Formula	Space group	Case	Theory	Remark	Result	experimental value
GaMoO$_{4}$	Cmmm	-	PBEsol+SOC	-	near-Fermi-level density of states (DOS, window half-width ≈ 0.2 eV) 0.243 states/eV per atom	-
CoFeMn$_{2}$C$_{4}$	I$\bar{4}$	-	DFT-r2SCAN	-	near-Fermi-level density of states (DOS, window half-width ≈ 0.2 eV) 0.670 states/eV per atom; spin polarization P close to the Fermi level 1.81 %; maximum local spin moment 1.766 Bohr magnetons	-
AgLi$_{2}$F$_{3}$	P$\bar{3}$m1	at a pressure of 6 GPa	EV93	doubtful	hole effective mass (harmonic mean over directions) 2.923 m0	-
Pt$_{2}$PdSb$_{2}$	R$\bar{3}$m	-	SevenNet-0 (machine-learned potential)	-	V/N 20.4 Å³ per atom	-
orthorhombic antiperovskite Sr$_{3}$SiO	-	-	DFT-HSE06	-	calculated VBM–CBM gap 0.84 eV	band gap = 0.84 eV (powder, diffuse reflectance)
Al$_{2}$Au$_{2}$Y	I4/mmm	-	DFT-HSE06	-	minimum optical phonon frequency ω$_{min}$ at the Γ point (imaginary modes negative) 69.74 cm-1	-
Pt$_{4}$Cr$_{3}$	I4/mmm	-	DFT (LDA)	-	near-Fermi-level density of states (DOS, window half-width ≈ 0.2 eV) 1.038 states/eV per atom	-
NiSrSO$_{6}$	P312	+1% biaxial strain in (0001), no Poisson relaxation	DFT-PBEsol	-	average electron effective mass 2.61 m0	-
VSn3S7Te	P3m1	-	rev-vdW-DF2	-	near-Fermi-level density of states (DOS, window half-width ≈ 0.4 eV) 0.433 states/eV per atom; spin polarization P close to the Fermi level 47.55 %; maximum local spin moment 1.222 Bohr magnetons	-
Cs2MnF4	I4/mmm	-	DFT-HSE06	doubtful: it includes the strain energy of another functional's geometry	ΔE$_{f}$ -2.89 eV/atom	-
PtBaP$_{6}$	C2/m	-	DFT-r2SCAN	doubtful	lattice constant a 8.434 Å; lattice constant c 6.285 Å	-
selenium dioxide	Pmc2$_{1}$	biaxially strained by -2% in the (010) plane	HSE06+D3	-	lattice constant a 4.969 Å; lattice parameter b 4.559 Å; D$_{calc}$ 4.255 g/cm3; nearest-neighbor distance averaged over all atoms 1.675 Å; shortest O nearest-neighbour distance 1.619 Å; d$_{max}$ from O to its first coordination shell 1.786 Å	unstrained SeO2 (downeyite, P42/mbc): density = 4.161 g/cm³ (X-ray)